[r2SCAN+rVV10] NaNbO2 [P6_3/mmc]: shear modulus = 116 GPa, Young's modulus = 282 GPa
[r2SCAN meta-GGA] NaTbO2 [C2] (remark: 4f moments left out): net magnetic moment = 0.00 μB per atom
[r2SCAN meta-GGA] cuprite-type silver(I) oxide: volume = 17.9 Å³ per atom [observed: volume = 17.98 Å³/atom (diffraction)]
[r2SCAN meta-GGA] Na2Ca2(CO3)3 [Amm2]: density = 2.64 g/cm³, energy above competing phases = -16 meV/atom, cohesive energy = 5.66 eV/atom [observed: density = 2.621 g/cm³ (shortite)]
[r2SCAN meta-GGA] Li2Zn3 [P4132]: net magnetic moment = 0.00 μB per atom
[r2SCAN meta-GGA] RbLi2F3 [Pnma]: electronic permittivity by r2SCAN = 1.95
[r2SCAN+rVV10] caesium lithium tungstate (CsLiWO4) [I-4]: formation energy = -2.43 eV per atom
[r2SCAN+rVV10] Tb2MgS4 [C2/m]: volume = 23.3 Å³ per atom
[r2SCAN+D4] C2SF6 [P21/m]: net magnetic moment = 0.00 μB per atom
[r2SCAN+U] Mn2FeMoO6 [P1]: largest atomic moment = 4.09 μB, magnetisation = 0.42 T, lead of parallel spins over the best other order = -64 meV per magnetic atom [observed: Mn2FeMoO6 (R3): ordered moment = 3.8 μB (for Mn, 10 K, powder neutron diffraction)]
[r2SCAN+D4] BiIrBr [P-3m1]: net magnetic moment = 0.00 μB per atom
[DFT (PBE)] Cs2Ga2Se5 [C2/c]: density = 4.09 g/cm³, energy above competing phases = -5 meV/atom, cohesive energy = 3.09 eV/atom
[HSE06 hybrid DFT] K3NaNi2As4 [Pmmn]: calculated least direct gap = 1.38 eV
[r2SCAN+U] V4O7 [P21/c] (remark: the magnetic order is undecided): largest atomic moment = 1.50 μB, magnetisation = 0.00 T, size of the spin polarisation at Fermi level = 0.0 %, lead of parallel spins over the best other order = -1 meV per magnetic atom
[r2SCAN meta-GGA] NaNbO3 [I-42d]: density = 3.84 g/cm³, cohesive energy = 5.83 eV/atom [observed: NaNbO3 (orthorhombic, Pbcm): density = 4.55 g/cm³]
[DFT (PBE)] SrLaScO4 [Aem2], spin polarisation off: density = 5.31 g/cm³, cohesive energy = 6.48 eV/atom
[r2SCAN+rVV10] Sr2CuFeO4 [P4/mmm]: formation energy = -2.21 eV per atom
[r2SCAN+rVV10] RbK3Ni2C4 [P-3m1]: formation energy = 0.09 eV per atom
[r2SCAN meta-GGA] CeGdPt [Pnma]: volume = 26.5 Å³ per atom
[HSE06 hybrid DFT] Li2SrGeTe4 [I-42m]: calculated band gap = 0.74 eV
[HSE06+D3] AgBiSeBr2 [Cmc21]: formation energy = -0.53 eV per atom
[r2SCAN meta-GGA] GdNi2P2 [I4/mmm]: bulk modulus = 152 GPa
[HSE06 hybrid DFT] CsKCd2F6 [P4/mmm]: net magnetic moment = 0.00 μB per atom
[r2SCAN+rVV10] TlReOCl5 [Cc]: formation energy = -1.12 eV per atom